First-principles data

Co$_5$Fe (space group Cm, monoclinic)
functional: EAM (force field)
volume: 11 Å³/atom

CrNbN2 (space group P4/mmm)
functional: PET-OMat-S (machine-learned potential)
volume: 10 Å³/atom

Ni$_2$RuMo$_3$Si$_3$ (space group P3m1, trigonal), (0001) in-plane biaxial strain of +1%
functional: GGA-PBE
volume: 15 Å³/atom

BN (space group Fmm2, orthorhombic)
functional: DFT-LDA
volume: 9 Å³/atom
experiment: BN (F-43m): volume = 5.91 Å³/atom (diffraction)